According to r2SCANh, Li2HgSiSe3Te (Cm) has a calculated bandgap energy of 1.85 eV.
According to PBEsol, TiSiC2 (P63mc) (on the lattice of HfSiC2) has a calculated bandgap energy of 1.15 eV.
At the PBEsol level, MgCo4Ga3 (P4/mmm) shows a calculated bandgap energy of 0.00 eV.
According to optB88-vdW, Pb₂In₂S₃Po₂ (P3̄m1) has a calculated bandgap energy of 0.00 eV.
According to HSE06, BaBiCuTe₃ (barium bismuth copper telluride) (Cmcm) has a calculated bandgap energy of 1.47 eV.
At the LDA (VWN) level, Ta3Cu5 (Cmmm) shows a calculated bandgap energy of 0.00 eV.
According to evGW@r2SCAN, AlGa3S4Cl4 (Cm) has a calculated bandgap energy of 6.25 eV.
According to HSE06, Pb₂FeNbO₆ (lead iron niobium oxide) (Fm3̄m) (+2.4% uniaxial strain parallel to [110]) (remark: not the ground state) has a calculated bandgap energy of 2.46 eV. In the lab, unstrained PbFe0.5Nb0.5O3 (perovskite, Cm) shows a band gap of 2.55 eV (powder, UV-Vis spectroscopy).
According to B3LYP, SnGeSSe (P2₁/m) (+1% (001) biaxial strain) has a calculated bandgap energy of 2.08 eV.
At the MS1 level, BaPbAl4S8 (P422) (+3% biaxial strain in the (100) plane) shows a calculated bandgap energy of 3.42 eV.
According to r2SCAN, cubic CsPbBr3 (Pm-3m) has a calculated bandgap energy of 2.06 eV.
At the PBEsol level, the La-Tl-Sn compound La₃Tl₄Sn₂ (C2/m) shows a calculated bandgap energy of 0.00 eV.
According to HSE06, the Ni-Ag-Au compound Ni₆AgAu (P4/mmm) (moments aligned ferromagnetically) (remark: doubtful: the cell isn't fully relaxed) has a calculated bandgap energy of 0.00 eV.
At the rSCAN level, Ag5NO4Se (P4/nmm) shows a calculated bandgap energy of 0.24 eV.
At the HSE12s+SOC level, IrNiCu2 (C2/m) (-2% biaxial strain in the (100) plane) shows a calculated bandgap energy of 0.00 eV.
At the evGW0@r2SCAN level, MgReF₆ (magnesium rhenium fluoride) (R3̄) (external pressure of 10 GPa) shows a calculated bandgap energy of 6.47 eV.
According to HISS, the Ca-Co-Au compound Ca₂CoAu₃ (C2/m) has a calculated bandgap energy of 0.00 eV.
At the HSE06 level, CaAlBr6 (Fm-3m) shows a calculated bandgap energy of 0.00 eV.
According to PBEsol, the La-Pt-Al compound LaPtAl (C2/m) (using the LaNiAl cell parameters) has a calculated bandgap energy of 0.00 eV.
At the PBEsol+DMFT level, the Mn-Cu-Ag compound Mn₃Cu₂Ag₃ (Immm) (using the Mn₃Cu₂Zn₃ cell parameters) shows a calculated bandgap energy of 0.00 eV.
At the HSE06+D3(BJ) level, C4H5BrN2O (P-1) (at 4 GPa) shows a calculated bandgap energy of 4.52 eV.
According to PBEsol+DMFT, ZrVMo₂N₄ (zirconium vanadium molybdenum nitride) (P2/m) (67% unlike-species pairs, P2/m ordering) has a calculated bandgap energy of 0.00 eV.
According to r2SCAN, Cu₂Sc₂Se₂TeS (P1) has a calculated bandgap energy of 0.60 eV.
According to HSE06, Ir₃NiSi₂ (iridium nickel silicide) (Ibam) has a calculated bandgap energy of 0.00 eV.